Simulation summary

When HfSiO4 (hafnium(IV) silicate) [I41/amd] (under 10 GPa) is calculated with DFT-PBEsol (remark: without LO-TO splitting), the top zone-centre optical mode is 1072 cm^-1. As measured, HfSiO4 (I41/amd) at ambient pressure has a highest zone-centre phonon of 1018 cm⁻¹ (Raman spectroscopy).

When KLuTe2 [R-3m] is calculated with AM05 (remark: without LO-TO splitting), the top zone-centre optical mode is 150 cm^-1.